DFT results

crystal, symmetry, system, theory, remark, result, experimental value
C6H5ClN2, "P-1, No. 2", -, r2SCAN+D3(BJ)-ATM, -, volume per atom 11 A^3/atom, "volume = 12.61 Å³/atom (123 K, diffraction)"
wolframite-type MgWO4, "P2/c, No. 13", -, RS-DDH, -, calculated E_g^dir 5.574 eV, "band gap = 4.06 eV (wolframite, monoclinic)"
Sc2GeSe, "Fmmm, No. 69", -, SOGGA, -, average DOS within approximately ±0.4 eV of the Fermi level 0.265 states/eV per atom, -
Ir3Fe3Pd, "Cmcm, No. 63", -, MACE-MPA-0 (machine-learned potential), -, volume per atom 14 A^3/atom, -
MnAg10, "C2/m, No. 12", -, PBEsol, -, E_form 0.1 eV atom⁻¹, -
MnFe3, P4/mmm, -, LDA, doubtful: it includes the strain energy of another functional's geometry, energy relative to the P2/m phase -4.08 meV per atom, -
Cs2N3I, P4/mbm, on the lattice of Cs2N3Br, SevenNet-0 (machine-learned potential), -, stiffness matrix element C44 7.90 GPa; Poisson's ratio ν_H in the Hill approximation 0.262; longitudinal wave speed c_L in a polycrystal 2.491 km/s; polycrystalline transverse sound velocity 1.415 km/s; Debye temperature from elastic wave velocities 151.3 K, -
GaB3NP3, "Pm, No. 6", -, r2SCAN, -, reflectance at 589 nm 26.47 %; 589 nm refractive index 3.114; k (589 nm) 0.132; 193 nm refractive index 3.039; k (193 nm) 3.035, -
RbTiPO5, Pna21, -, TASK, doubtful, conduction-band effective mass 2.39 m_e, -
Mo2TiCrN4, "Imma, No. 74", -, SevenNet-l3i5 (machine-learned potential), -, volume per atom 10 A^3/atom, -
Os2Fe4GaSn, "Amm2, No. 38", "(010) biaxial strain, ε_∥ = +2.4%, ε_⊥ = 0", LDA, -, average DOS within approximately ±0.2 eV of the Fermi level 1.056 states/eV per atom; spin polarisation of the electronic states near the Fermi level -12.67 %; maximum local spin moment 2.223 μB, -
YCo2Mg3, P6/mmm, -, optB86b-vdW, -, average DOS within approximately ±0.2 eV of the Fermi level 1.002 states/eV per atom; spin polarisation of the electronic states near the Fermi level -51.44 %; maximum local spin moment 0.768 μB, -
VFe, P4/nmm, -, HSE06, doubtful, calculated E_g 0.0 eV, -
MgGaSiN3, "Cc, No. 9", "(001) biaxial strain, ε_∥ = +2%, ε_⊥ = 0", HSE06, -, calculated E_g 4.6 eV, -
ordered CoPTe0.625Se0.375, "P1, No. 1", ε_biax = -2% in the (001) plane, PBEsol, doubtful: the cell isn't fully relaxed, volume per atom 15 A^3/atom, -
Nb12MoW3, I4/mmm, -0.5% biaxial strain in the (001) plane, PBEsol+DMFT, -, calculated E_g 0.0 eV, -
C22H14N2, "P2_1/c, No. 14", pressure: 1 GPa, optB86b-vdW, -, conduction-band effective mass 1.46 m_e, -
CaPt2GaPb, "P4/nmm, No. 129", -, PBEsol, -, average DOS within approximately ±0.2 eV of the Fermi level 0.477 states/eV per atom, -
TiGeSeTe3, "Cmc2_1, No. 36", -, rev-vdW-DF2, -, E_form -0.5 eV atom⁻¹, -
ScPt2Zn2, P4/mmm, -, HSE06, -, calculated E_g 0.0 eV, -
ordered Ga0.75Al0.25P0.25As0.75, "Pmm2, No. 25", "ε_[100] = -1.5%, uniaxial", r2SCANh, -, calculated E_g 1.8 eV, -
NaHTe, "P2_1/m, No. 11", -, r2SCAN, doubtful, reciprocal of the direction-averaged inverse hole effective mass 0.591 m_e, -
YAgSSe, "P2_1, No. 4", pressure: 2 GPa, HSE06, -, calculated E_g^dir 1.936 eV, -
Cd7S3Te4, "R3m, No. 160", -, PBEsol, -, volume per atom 30 A^3/atom, -